Ca3ZnO4 in Pm-3m by PBEsol → ρ 4.077 g/cm3, average nearest-neighbor distance 2.334 Å, lattice parameter a 4.667 Å, average of the 6 shortest interatomic distances from the Ca site 2.334 Å
hafnium orthosilicate (HfSiO4) in F-43m by PBE → ρ 3.207 g/cm3, average nearest-neighbor distance 1.684 Å; vs measured: HfSiO4 (tetragonal, I41/amd): density = 7 g/cm³ (298 K)
NbW2MoS8 (niobium tungsten molybdenum sulfide) in Pmm2 by rev-vdW-DF2 → ρ 6.177 g/cm3, average nearest-neighbor distance 2.421 Å, lattice parameter a 3.212 Å, b 12.22 Å, c-axis lattice parameter 5.570 Å, average of the 3 shortest interatomic distances from the S site 2.429 Å
layered perovskite distrontium ruthenate in I4/mmm by PBEsol → ρ 6.048 g/cm3, average nearest-neighbor distance 2.102 Å, lattice parameter a 3.833 Å, c-axis lattice parameter 12.72 Å, average of the 6 shortest interatomic distances from the Ru site 1.966 Å; vs measured: density = 5.911 g/cm³ (K2NiF4 type), a = 3.871, c = 12.74 Å (K2NiF4 type, 295 K)
4H-zinc sulphide, initial structure: P63mc, variant 2 by r2SCAN → ρ 4.136 g/cm3, average nearest-neighbor distance 2.333 Å, lattice parameter a 3.808 Å, c-axis lattice parameter 12.46 Å, shortest interatomic distance involving Zn 2.332 Å; vs measured: a = 3.814, c = 12.46 Å (4H); ZnS (phase not stated): density = 4.06 g/cm³ (298 K)
TaSnS4 in P-6m2 by PBE+D3(BJ) → ρ 5.841 g/cm3, average nearest-neighbor distance 2.535 Å, lattice parameter a 3.431 Å, c-axis lattice parameter 11.94 Å, average of the 6 shortest interatomic distances from the Sn site 2.569 Å
Al3NP2 in P3m1 by r2SCAN → ρ 2.578 g/cm3, average nearest-neighbor distance 2.129 Å, lattice parameter a 3.609 Å, c-axis lattice parameter 8.959 Å, average of the 4 shortest interatomic distances from the P site 2.299 Å
bcc copper by PBE → ρ 8.704 g/cm3, average nearest-neighbor distance 2.507 Å, lattice parameter a 2.894 Å, shortest interatomic distance involving Cu 2.507 Å; vs measured: Cu (fcc, Fm-3m): density = 8.9 g/cm³
W3Re intermetallic in Pm-3n, ε_biax = -3% in the (001) plane by PBEsol → ρ 20.46 g/cm3, average nearest-neighbor distance 2.523 Å, minimum first-shell distance around W 2.416 Å, longest W bond length in the first coordination shell 3.074 Å, strain perpendicular to the (001) plane 2.002 %
MoTiSe3Te in P21/m by rev-vdW-DF2 → ρ 6.371 g/cm3, average nearest-neighbor distance 2.583 Å, lattice parameter a 6.205 Å, b 3.446 Å, c-axis lattice parameter 12.39 Å, lattice parameter β (conventional cell) 90.13 deg
La4P2Se3 in P-6m2 by PBE → ρ 4.984 g/cm3, average nearest-neighbor distance 2.961 Å, lattice parameter a 8.925 Å, c-axis lattice parameter 4.127 Å, average of the 4 shortest interatomic distances from the Se site 2.884 Å
HfLu in P-6m2 by PBE → ρ 11.64 g/cm3, average nearest-neighbor distance 3.250 Å, lattice parameter a 3.334 Å, c-axis lattice parameter 5.238 Å, average of the 12 shortest interatomic distances from the Lu site 3.292 Å
silicon carbide (SiC) in Imm2 by PBE → ρ 3.097 g/cm3, average nearest-neighbor distance 1.815 Å, lattice parameter a 2.909 Å, b 3.115 Å, c-axis lattice parameter 14.23 Å, average of the 4 shortest interatomic distances from the C site 1.825 Å; vs measured: SiC (moissanite (hexagonal), P63mc): density = 3.2 g/cm³
YGaPSb in Pmm2 by PBEsol → ρ 4.486 g/cm3, average nearest-neighbor distance 2.534 Å, lattice parameter a 3.968 Å, b 4.357 Å, c-axis lattice parameter 6.667 Å, average of the 4 shortest interatomic distances from the Y site 2.833 Å
NaBiO2 (sodium bismuth oxide) in P63/mmc by PBE → ρ 5.632 g/cm3, average nearest-neighbor distance 2.216 Å, lattice parameter a 3.662 Å, c-axis lattice parameter 13.40 Å, shortest interatomic distance involving Bi 2.435 Å
Fe2AlB2 MAB phase by PBEsol → ρ 5.983 g/cm3, average nearest-neighbor distance 1.996 Å, lattice parameter a 2.895 Å, b 11.00 Å, c-axis lattice parameter 2.795 Å, average of the 6 shortest interatomic distances from the Fe site 2.126 Å; vs measured: a = 2.926, b = 11.028, c = 2.866 Å (powder X-ray diffraction, on the paper's own axes)
cubic perovskite cesium lead trifluoride, ε_[001] = -1.5%, uniaxial by PBEsol → ρ 6.004 g/cm3, average nearest-neighbor distance 2.585 Å, minimum first-shell distance around Pb 2.366 Å, longest Pb bond length in the first coordination shell 2.409 Å, average strain perpendicular to the loading direction 0.278 %; vs measured: unstrained CsPbF3 (Pm-3m): density = 6 g/cm³
TaSTe in P-6m2 by PBE+D3(BJ) → ρ 8.794 g/cm3, average nearest-neighbor distance 2.639 Å, lattice parameter a 3.375 Å, c-axis lattice parameter 13.04 Å, average of the 6 shortest interatomic distances from the Ta site 2.639 Å
Ni2AuSn intermetallic in Pm-3m by PBE → ρ 11.98 g/cm3, average nearest-neighbor distance 2.652 Å, lattice parameter a 6.215 Å
RbAgGeF6 in P3m1 by PBE → ρ 4.085 g/cm3, average nearest-neighbor distance 2.025 Å, lattice parameter a 5.765 Å, c-axis lattice parameter 5.365 Å, average of the 12 shortest interatomic distances from the Ag site 2.925 Å
ordered In0.6Ga0.2Al0.2As in Cm by PBE → ρ 5.003 g/cm3, average nearest-neighbor distance 2.542 Å, lattice parameter a 14.09 Å, b 4.252 Å, c-axis lattice parameter 10.39 Å, lattice parameter β (conventional cell) 119.5 deg
Sb2RuCoO6 in P4mm by rev-vdW-DF2 → ρ 6.453 g/cm3, average nearest-neighbor distance 1.989 Å, lattice parameter a 3.747 Å, c-axis lattice parameter 9.153 Å, average of the 6 shortest interatomic distances from the Ru site 2.024 Å
Pb3HgSe4 (lead mercury selenide) in Pm by PBEsol → ρ 7.195 g/cm3, average nearest-neighbor distance 2.821 Å, lattice parameter a 6.122 Å, b 4.633 Å, c-axis lattice parameter 9.260 Å, lattice parameter β (conventional cell) 90.12 deg
lithium nickelate (LiNiO2) in Imma by PBE → ρ 4.883 g/cm3, average nearest-neighbor distance 1.963 Å, lattice parameter a 5.680 Å, b 8.245 Å, c-axis lattice parameter 5.672 Å; vs measured: LiNiO2 (R-3m): density = 4.8 g/cm³
ZrSi4C2Ge3 in R3m by rev-vdW-DF2 → ρ 4.515 g/cm3, average nearest-neighbor distance 2.142 Å, lattice parameter a 3.256 Å, c-axis lattice parameter 53.55 Å, mean first-shell distance ⟨R⟩ for the Zr site 2.350 Å
Ni2VSb in Fm-3m by PBE → ρ 8.629 g/cm3, average nearest-neighbor distance 2.627 Å, lattice parameter a 6.067 Å, average of the 8 shortest interatomic distances from the V site 2.627 Å
Mg2SnSe3 (magnesium tin selenide) in Immm by PBEsol → ρ 4.945 g/cm3, average nearest-neighbor distance 2.747 Å, lattice parameter a 3.964 Å, b 5.717 Å, c-axis lattice parameter 11.98 Å, average of the 6 shortest interatomic distances from the Se site 2.831 Å
Sr2HfMnO6 in P4/mmm by PBE (remark: not the ground state) → ρ 6.515 g/cm3, average nearest-neighbor distance 2.113 Å, lattice parameter a 4.037 Å, c-axis lattice parameter 7.891 Å, average of the 6 shortest interatomic distances from the Mn site 1.966 Å
ZrHf3Si8 in Amm2 by r2SCAN → ρ 7.221 g/cm3, average nearest-neighbor distance 2.556 Å, lattice parameter a 7.295 Å, b 3.664 Å, c-axis lattice parameter 14.65 Å, average of the 10 shortest interatomic distances from the Hf site 2.785 Å
W4AlC3 (tungsten aluminum carbide) in P63/mmc by PBE → ρ 13.73 g/cm3, average nearest-neighbor distance 2.225 Å, lattice parameter a 3.063 Å, c-axis lattice parameter 23.77 Å, mean first-shell distance ⟨R⟩ for the W site 2.165 Å
Zr7NbC4 (zirconium niobium carbide) in R3m by PBE → ρ 6.378 g/cm3, average nearest-neighbor distance 2.243 Å, lattice parameter a 6.584 Å, c-axis lattice parameter 16.22 Å, average of the 3 shortest interatomic distances from the Zr site 2.291 Å
Pd3Ag in I4/mmm by PBEsol → ρ 11.80 g/cm3, average nearest-neighbor distance 2.754 Å, lattice parameter a 3.894 Å, c-axis lattice parameter 7.927 Å, average of the 12 shortest interatomic distances from the Ag site 2.770 Å